DFT results

Task: estimate the WC result for TaAl5 [P6322] (remark: doubtful: it includes the strain energy of another functional's geometry).
Answer: ΔEf -0.16 eV atom⁻¹

Task: estimate the LDA result for TaNbSe5 [I4mm] (remark: doubtful: it includes the strain energy of another functional's geometry).
Answer: ΔEf -0.17 eV atom⁻¹

Q: What does PBE give for 4H-SiC [P63mc] (biaxially strained by +0.8% in the (11-20) plane)?
A: The computed energy band gap is 2.12 eV.
In the lab, unstrained SiC (4H, P63mc) shows a band gap of 3.3 eV (approximate).

Task: estimate the LDA result for Mo2S2SeTe [P3m1].
Answer: computed energy band gap 0.31 eV

Q: What does PBE give for ScTi4TaGa8 [C2/m] (-2% uniaxial strain along [001])?
A: The average volume per atom is 16.4 Å³/atom.

Task: estimate the PET-MAD-S 1.6 (machine-learned potential) result for cubic NaTaO3 (remark: without LO-TO splitting).
Answer: highest phonon wavenumber at q = 0 (without LO–TO splitting) 563 cm^-1

Task: estimate the SevenNet-0 (machine-learned potential) result for TiYO3 [P3m1] (at a pressure of 10 GPa).
Answer: average volume per atom 11.3 Å³/atom
As measured, TiYO3 (Pnma) at ambient pressure has a volume of 11.47 Å³/atom (127 K, diffraction).

Task: estimate the WC result for rock-salt PbTe [Fm-3m] (+1% biaxial strain in the (001) plane).
Answer: ΔE vs. the undeformed cell 2.632 meV atom⁻¹ and mean in-plane stress (negative in compression) 1.237 GPa

Task: estimate the r²SCAN+D3(BJ) result for ordered KCl0.5Br0.5 [R-3m] (biaxially strained by +0.5% in the (0001) plane).
Answer: ΔE vs. the undeformed cell 0.081 meV atom⁻¹ and mean in-plane stress (negative in compression) 0.118 GPa

Q: What does HSE06 give for an atomically thin sheet of Zn2PBr (remark: doubtful)?
A: The electron affinity (EA) is 3.52 eV.

Task: estimate the PET-OMat-S (machine-learned potential) result for CaPdCoP2 [I-4m2].
Answer: ΔEf -0.78 eV atom⁻¹

Task: estimate the PBEsol result for CHfSiO6 [P1].
Answer: distance from C to its farthest first-shell neighbor 1.524 Å

Q: What does PBEsol give for Fe7Ni [P-6m2] (uniaxial strain ε = -3% along [0001])?
A: The net magnetic moment μ is 0.14 μB per atom.

Q: What does PET-OMat-S (machine-learned potential) give for TaMo2N3 [P-6m2]?
A: The second-order elastic constant C44 is 261.7 GPa.

Task: estimate the PBE result for WMn3Co4P4 [Pm] (biaxially strained by +2.25% in the (100) plane).
Answer: N(E) within ~0.4 eV of EF 0.599 states/eV per atom, spin polarization around the Fermi energy -14.07 %, largest single-site spin moment (m_max) 2.995 μB and mean in-plane stress (negative in compression) 7.422 GPa

Task: estimate the PBEsol result for Co4NiIrCu2 [P2/m].
Answer: average volume per atom 11.2 Å³/atom

Task: estimate the PBE+D3(BJ) result for WMo3S7Se [P3m1] (biaxially strained by -1% in the (0001) plane).
Answer: electron band mass 0.63 m_0

Q: What does PET-OMAD-S (machine-learned potential) give for hexagonal Ta5Si3 [P63/mcm] (+2% biaxial strain in the (0001) plane)?
A: The average volume per atom is 16.2 Å³/atom.
When unstrained Ta5Si3 (I4/mcm) is measured, the volume is 15.44 Å³/atom (diffraction).

Task: estimate the PBEsol result for CrNbO4 [Cmmm].
Answer: N(E) within ~0.2 eV of EF 0.195 states/eV per atom, spin polarization around the Fermi energy 83.49 % and largest single-site spin moment (m_max) 2.677 μB

Q: What does r2SCAN give for InGaO3 [R3c] (in the InAlO3 lattice)?
A: The computed energy band gap is 2.99 eV.
In experiments on unstrained InGaO3 (β-Ga2O3 type, C2/m), the band gap is 3.3 eV (approximate).

Q: What does PBEsol give for MgCePd [P-62m]?
A: The N(E) within ~0.2 eV of EF is 2.736 states/eV per atom, the spin polarization around the Fermi energy is 57.89 % and the largest single-site spin moment (m_max) is 0.621 μB.

Task: estimate the PET-OMat-S (machine-learned potential) result for gamma-brass (Cu5Zn8) (biaxially strained by +1% in the (001) plane).
Answer: ΔE vs. the undeformed cell 1.363 meV atom⁻¹ and mean in-plane stress (negative in compression) 1.624 GPa

Q: What does PBE+D3 give for InBP2 [R3m] (at 1.5 GPa)?
A: The computed energy band gap is 0.00 eV.

Task: estimate the PBEsol result for SnO2 [P42/nmc] (remark: doubtful).
Answer: softest optical mode frequency at q = 0 (negative if unstable) -46.71 cm^-1